Computed values

Crystal, Symmetry, System, expt., Method, Remark, Static dielectric constant κ
15R-zinc monosulfide, -, under biaxial strain of +1.6% in the (0001) plane, "unstrained ZnS (F-43m): static permittivity = 8.9 (300 K, oscillator fit to infrared reflectivity)", GGA-PBEsol, -, 9
Na2AgBr3, I4/mmm, -, -, GGA-PBEsol, -, 10
tetragonal GaNaSe2, I-42d, -, -, GGA-PBEsol, -, 9
tetragonal Cl2HK, I4/mcm, using the KHBr2 cell parameters, -, r²SCAN+D3(BJ), -, 16
Li2CdSiTe4, I-42m, -, -, GGA-PBEsol, doubtful, 10
orthorhombic strontium metaplumbate, Pnma, -, -, r2SCAN meta-GGA, doubtful, 21
tetragonal Ba2Cl2MgS2, I4/mmm, -, -, r2SCAN meta-GGA, -, 18
K6B2Sb2AsP, P1, -, -, r2SCAN meta-GGA, -, 9
rhombohedral BaO8Se2Sr, R-3, -, -, r²SCAN+D3(BJ), -, 9
gallium mononitride (GaN), -, under biaxial strain of +2% in the (11-20) plane, "unstrained GaN (hexagonal, P63mc): static permittivity = 9 (298 K)", r2SCAN meta-GGA, -, 10
rhombohedral F6GaY, R-3, -, -, r2SCAN meta-GGA, -, 6
monoclinic ClHK2O, P2_1/m, -1% uniaxial deformation along [001], -, r2SCAN meta-GGA, -, 6
Na2SrI4, C2/m, -, -, r2SCAN meta-GGA, -, 6
monoclinic CaGaO5Ta, C2/c, -, -, GGA-PBEsol, -, 34
Li2RaSnSe4, I-42m, -, -, GGA-PBEsol, -, 10
Mg5SeTe4, I-4m2, on the lattice of Mg5STe4, -, GGA-PBEsol, -, 8